Calculated properties

GdSc₃O₆ (Pbca, #61) was studied in r2SCAN meta-GGA, where its volume per atom equals 12.3 Å³/atom.

TiFeRu₂ (Fm3̄m, #225) was studied in r2SCAN meta-GGA, where its volume per atom equals 13.8 Å³/atom.

Within r2SCAN meta-GGA, YMoO₃ (Pnma, #62) is found to have a volume per atom of 12.1 Å³/atom.

Within r2SCAN meta-GGA, InMo₂N₃ (Cmcm, #63) is found to have a volume per atom of 11.4 Å³/atom.

Ta15MnC16 (Im-3m) was studied in r2SCAN meta-GGA, where its volume per atom equals 11.1 Å³/atom.

Ga₂WN₄ (R3̄, #148) was studied in r2SCAN+rVV10, where its volume per atom equals 13.6 Å³/atom.

cubic dicalcium stannide (Fm3̄m, #225) was studied in r2SCAN meta-GGA, where its volume per atom equals 35.8 Å³/atom.

ZrMoO5 (I4/mmm) was studied in r2SCAN+rVV10, where its volume per atom equals 14.1 Å³/atom.

Within r2SCAN meta-GGA, Ag₅PO₄ (Pmn2₁, #31) is found to have a volume per atom of 13.8 Å³/atom.

tellurium trioxide (C2/c, #15) (ISPIN = 1) was studied in r2SCAN meta-GGA, where its volume per atom equals 13.8 Å³/atom. Experimentally, TeO3 (R-3c) has a volume of 11.35 Å³/atom (diffraction).

glaserite-type K3Na(SeO4)2 (P-3m1) was studied in r2SCAN meta-GGA, where its volume per atom equals 15.8 Å³/atom. In the lab, K3Na(SeO4)2 (P-3m1) shows a volume of 16.29 Å³/atom (diffraction).

Within r2SCAN meta-GGA, SrTiIrO₆ (P312, #149) is found to have a volume per atom of 13.8 Å³/atom.

Within r2SCAN+U, FeTiO3 (Cc) is found to have a volume per atom of 10.5 Å³/atom. When FeTiO3 (R-3) is measured, the volume is 10.53 Å³/atom (diffraction).

Ag₂HfVO₅ (P1̄, #2) was studied in r2SCAN+U, where its volume per atom equals 16.4 Å³/atom.

AgBSe₂ (I4̄2d, #122) was studied in r2SCAN+rVV10, where its volume per atom equals 18.8 Å³/atom.

Na₄MoSe₅ (P1̄, #2) was studied in r2SCAN meta-GGA, where its volume per atom equals 24.7 Å³/atom.